Task: estimate the DFT-r2SCAN result for Zr₃C₂S (P6₃/mmc, No. 194).
Answer: atomic volume 15 Å3/atom

Q: What does r²SCAN+D3(BJ) give for SnHfSSe3 (P3m1)?
A: The atomic volume is 25 Å3/atom.

Q: What does r²SCAN+SOC give for Ti₂CN (I4₁/amd, No. 141)?
A: The atomic volume is 10 Å3/atom.

Task: estimate the DFT-PBEsol result for AlSiP (P3m1).
Answer: atomic volume 20 Å3/atom

Task: estimate the HISS+SOC result for MgNb₂Si₂ (P4/mbm, No. 127).
Answer: atomic volume 16 Å3/atom

Task: estimate the DFT-r2SCAN result for rock-salt ScSe (Fm-3m) (+1% biaxial strain in the (001) plane).
Answer: atomic volume 21 Å3/atom
As measured, unstrained ScSe (Fm-3m) has a volume of 20.09 Å³/atom (diffraction).

Q: What does N12 give for BiSO3F (P21/m)?
A: The atomic volume is 17 Å3/atom.

Task: estimate the PET-OMAD-S+D3(BJ) (machine-learned potential) result for Ga₂Te₃ (C2/m, No. 12).
Answer: atomic volume 28 Å3/atom

Task: estimate the r²SCAN-L result for δ-Pd₂Al₃ (P-3m1, No. 164).
Answer: atomic volume 16 Å3/atom

Q: What does DFT-r2SCAN give for RuCu₄Al₅ (P4/mmm, No. 123)?
A: The atomic volume is 13 Å3/atom.

Q: What does PET-OMat-S (machine-learned potential) give for Hf₃Ta₅V₄ (I4mm, No. 107)?
A: The atomic volume is 18 Å3/atom.

Task: estimate the MACE-MPA-0 (machine-learned potential) result for Zn₂HgS₃ (I2₁2₁2₁, No. 24).
Answer: atomic volume 20 Å3/atom